When BePb₃S₄ (space group P4̄3m, cubic) is calculated with DFT-LDA, the V/N is 27.2 Å^3/atom.

When ZrPt₂S₃Se₃ (space group P3m1, trigonal) is calculated with vdW-DF-C09, the V/N is 20.4 Å^3/atom.

We ran rVV10 on α-tetrathiafulvalene (C₆H₄S₄) (at 4 GPa) and found that its V/N is 11.6 Å^3/atom. Experiment gives C6H4S4 (P21/c) at ambient pressure a volume of 13.85 Å³/atom (98 K, diffraction).

We ran DFT (PBEsol) on ZrRuCoGe (space group P4̄3m, cubic) and found that its V/N is 14.2 Å^3/atom.

When CoNiB₂ (space group Pmc2₁, orthorhombic) is calculated with SevenNet-l3i5 (machine-learned potential), the V/N is 7.9 Å^3/atom.

When La5Ag4Cd (space group P4/mmm) (-1% biaxial strain in the (001) plane) is calculated with DFT (PBEsol), the V/N is 26.7 Å^3/atom.

We ran PET-MAD-S 1.6 (machine-learned potential) on Pb₂Sn₃HgTe₆ (space group C2/m, monoclinic) (-0.8% uniaxial strain along [010]) and found that its V/N is 32.8 Å^3/atom.

When Sc₄RhCo₂Hg (space group R3̄m, rhombohedral) (-1.2% biaxial strain in the (0001) plane) is calculated with MACE-MPA-0 (machine-learned potential), the V/N is 17.1 Å^3/atom.

We ran r2SCAN+rVV10 on C14H12CoN2O10 (space group P-1) and found that its V/N is 9.1 Å^3/atom. Measurements on it find a volume of 9.77 Å³/atom (293 K, diffraction).

We ran PET-OMAD-S (machine-learned potential) on TlInSe (space group C2/m) (+1% biaxial strain in the (001) plane) and found that its V/N is 28.9 Å^3/atom.

When K₂PbGe₂Te₄ (space group C2/m, monoclinic) is calculated with SevenNet-0 (machine-learned potential), the V/N is 33.9 Å^3/atom.

When ScZr₄TiSi₄ (space group P4/m, tetragonal) is calculated with vdW-DF3-opt2, the V/N is 18.0 Å^3/atom.

We ran PET-OMat-S (machine-learned potential) on Y4SiGeS2 (space group Cmmm) and found that its V/N is 23.2 Å^3/atom.

When V₃IrN (space group Pm3̄m, cubic) is calculated with BEEF-vdW, the V/N is 12.1 Å^3/atom.

We ran DFT (PBEsol) on Ba₂Sc₂O₅ (space group Pbam, orthorhombic) (at 4 GPa) and found that its V/N is 14.8 Å^3/atom.

We ran PET-OMat-S (machine-learned potential) on Cu2HgZrS2Te2 (space group C2) (-0.75% uniaxial strain along [001]) and found that its V/N is 25.8 Å^3/atom.